First-principles data

trigonal Co₂Pt (P3̄m1, trigonal) by optB86b-vdW => calculated band-gap energy 0.00 eV
orthorhombic Mn₂Co₂HfZrSi₄ (C222, orthorhombic) by PBEsol => calculated band-gap energy 0.00 eV
tetragonal Al₃PAs₂ (I4̄m2, tetragonal) by vdW-DF3-opt1 => calculated band-gap energy 1.49 eV
MgTi2Pd3 (P4/mmm) by SOGGA => calculated band-gap energy 0.00 eV
black phosphorus (Cmce, orthorhombic), [100]–[001] shear strain: +3% by LDA => calculated band-gap energy 0.00 eV; vs experimental value: unstrained P (black phosphorus (orthorhombic), Cmce): band gap 0.33 eV (4.4 K, scanning tunneling spectroscopy)
monoclinic AgAu₂TeSe₃I (Cm, monoclinic), uniaxial strain ε = +1.5% along [001] by RS-DDH => calculated band-gap energy 1.34 eV
Ga2AlP2As (Cm) by r2SCAN => calculated band-gap energy 1.71 eV
orthorhombic ordered Ti₀.₅Zr₀.₅B (Amm2, orthorhombic), using the TiTaB₂ cell parameters by HSE06 => calculated band-gap energy 0.00 eV
SnGe3S8 (P-4), on the lattice of SnGe3Se8 by evGW0@r2SCAN => calculated band-gap energy 3.95 eV
monoclinic Sn₄S₂SeTe (Cm, monoclinic) by LDA => calculated band-gap energy 0.00 eV
rhombohedral Zr₂PtNiGe₂ (R3m, rhombohedral) by r2SCAN => calculated band-gap energy 0.95 eV
tetragonal Cu₂VS₄ (P4̄2m, tetragonal) by HSE06+D3(BJ) => calculated band-gap energy 0.00 eV
trigonal ordered AlAs₀.₅Sb₀.₅ (P3m1, trigonal), under 1 GPa pressure by HSE06 => calculated band-gap energy 1.02 eV
TiSiC2 (R3m), +1% uniaxial strain along [0001] by sX-LDA => calculated band-gap energy 1.73 eV
monoclinic Ba₂SrAu₃O₆ (C2/m, monoclinic) by HSE06 (remark: doubtful: the run may have ended in a false, metastable or unconverged electronic or spin state) => calculated band-gap energy 0.00 eV
orthorhombic SrCaMn₄P₄ (Cmmm, orthorhombic) by LDA => calculated band-gap energy 0.00 eV
β-MoSi2 (P6222), +1.2% biaxial strain in the (10-10) plane by BLYP (remark: doubtful: the gap is so narrow that the bands may be crossed or inverted) => calculated band-gap energy 0.08 eV
KAgC2 (P4/mmm) by PBE0 => calculated band-gap energy 4.13 eV
monoclinic LuAlNb₂O₈ (Cm, monoclinic) by HISS => calculated band-gap energy 5.53 eV
monoclinic AlB₃N₃As (Pm, monoclinic) by HSE06 => calculated band-gap energy 0.00 eV
Ge3Bi2SeTe5 (R3m) by HSE06 => calculated band-gap energy 0.00 eV
Ca2Au (I4/mmm), on the lattice of Ca2Rh by SCAN => calculated band-gap energy 0.00 eV
NdTaSbO (P4/nmm) by HSE06 => calculated band-gap energy 0.00 eV
hexagonal LiCdSb (P6₃mc, hexagonal) by HSE06 => calculated band-gap energy 0.67 eV